Simulation summary

Lu2SnTe4 (Pnma); PET-MAD, harmonic, on a structure that the potential relaxed and DFT didn't; lowest Γ-point optical phonon frequency from a machine-learned potential (negative if imaginary) 22 cm^-1; MLIP highest zone-center phonon frequency without the non-analytical correction 152 cm^-1; minimum phonon frequency over cell-doubling q-points with a machine-learned interatomic potential (negative values denote imaginary frequencies) 15 cm^-1; largest imaginary phonon frequency from a machine-learning potential (given as negative, 0 if none) 0 cm^-1; upper limit of the phonon spectrum predicted by an ML potential 154 cm^-1; MLIP-predicted mean phonon wavenumber 90 cm^-1
Rb2Zn3GeSb4 (C222); r²SCAN+rVV10; magnetization M 0.00 μB per atom
Tl2C15F2 (P321); r²SCAN+rVV10; bulk modulus K 99 GPa
K2Se3 (P21212), start: r²SCAN; GW (G₀W₀@r²SCAN); calculated band-gap energy 2.54 eV
LaUO4 (I41/a); PBE; atomic volume 14.0 Å^3/atom
Zr7Mn2Te2 (Imm2); r²SCAN; bulk modulus K 96 GPa
BiCuOS (bismuth copper oxysulfide) (P4/nmm); r²SCANh; calculated band-gap energy 1.37 eV; vs measured: band gap 1.07 eV (powder, infrared diffuse reflectance)
YCrO3 (yttrium chromite) (Pnma); PBE; atomic volume 11.1 Å^3/atom
layered perovskite Sr2MoO4; r²SCAN; maximum atomic magnetic moment μ_max 0.85 μ_B; saturation magnetisation μ_0M_s 0.00 T; magnitude of the spin polarization at the Fermi level 0.0 %; energy of the lowest non-ferromagnetic order relative to the ferromagnetic state -72 meV per magnetic atom
MoNiP2 (P63/mmc); PBE; magnetization M 0.00 μB per atom
KLi2P (Fm-3m); the Wannier-Mott model (on r²SCAN's masses and permittivity); calculated binding energy of the exciton associated with the optical gap 0.08 eV
Mn9O8Cl2 (P-4m2); r²SCAN+U; atomic volume 15.1 Å^3/atom
YB3C3 (Pm-3n); PBE; calculated band-gap energy 0.27 eV
Sc3Zr2N4 (R-3m); r²SCAN; calculated band-gap energy 0.00 eV
Co5Ni (P4/mmm); r²SCAN; volumetric mass density 8.93 g/cm^3; decomposition energy ΔE_d (compound minus competing phases) 46 meV atom⁻¹; atomization energy per atom 4.68 eV atom⁻¹; total DOS at the Fermi energy 0.98 per eV per atom
IrSi3BAs4 (P1), start: r²SCAN; G₀W₀@r²SCAN; lowest direct E_g^QP (G0W0 from r2SCAN) 2.34 eV; energy difference between the lowest direct and fundamental quasiparticle gaps (G₀W₀, r²SCAN starting point) 0.06 eV